Formula & Space group & Case & Functional & Result & experiment \\
\hline
tetragonal CaPd₅Se & P4/mmm & - & PBEsol & calculated bandgap 0.00 eV & - \\
triclinic ordered ZnSn₀.₂₅Ge₀.₂₅Si₀.₅N₂ & P1 & -1% (001) biaxial strain & PBE & strain energy 2.479 meV atom⁻¹; direction-averaged in-plane stress σ_ip (positive for tension) -3.377 GPa & - \\
hexagonal Pt₆RhIr & P6̄m2 & -1.2% (0001) biaxial strain & PBEsol & mean atomic volume 14.6 Å³ per atom & - \\
α-germanium(II) telluride & - & at a pressure of 3 GPa & LDA & frequency of the lowest Γ-point optical mode (negative values denote imaginary frequencies) 80.56 cm-1 & - \\
trigonal Al₂InBN₄ & P3m1 & - & B3LYP & calculated bandgap 2.83 eV & - \\
trigonal NbTaN & P31m & - & r2SCAN & DOS within ~0.2 eV of E_F 0.340 states/eV per atom & - \\
trigonal SnCuAg₂ & P3m1 & at a pressure of 8 GPa & r2SCAN & unit-cell edge length a 2.983 Å; c 26.23 Å; theoretical density 9.811 g/cc; mean nearest-neighbor separation 2.694 Å; shortest bond length from Sn to its first coordination sphere 2.692 Å; maximum first-shell bond length around tin 3.000 Å & - \\
LiInOTe & Pmm2 & - & LDA & polycrystalline transverse sound velocity 1.547 km/s; θ_D from the mean sound velocity 190.6 K & - \\
hexagonal Ca₂SbH & P6̄m2 & at a pressure of 6 GPa & PBEsol & hole effective mass (harmonic mean over directions) 0.939 mₑ & - \\
tetragonal Cu₅Co & P4/mmm & - & r2SCAN & DOS within ~0.2 eV of E_F 0.388 states/eV per atom; spin polarization ratio near the Fermi energy -31.78 %; maximum local spin moment 1.913 Bohr magnetons & - \\
4H-SiC & P63mc & +2% biaxial strain in the (11-20) plane & r2SCAN & hole effective mass (harmonic mean over directions) 0.607 mₑ & unstrained SiC (4H, P63mc): hole mass 1 m_e (density-of-states) \\
MgZn2O3 & P3m1 & P3m1 order with 33% unlike pairs & PBE0@PBE & calculated direct band gap 3.845 eV & MgZn2O3 (alloy, P63mc): band gap 3.99 eV (film, optical transmission) \\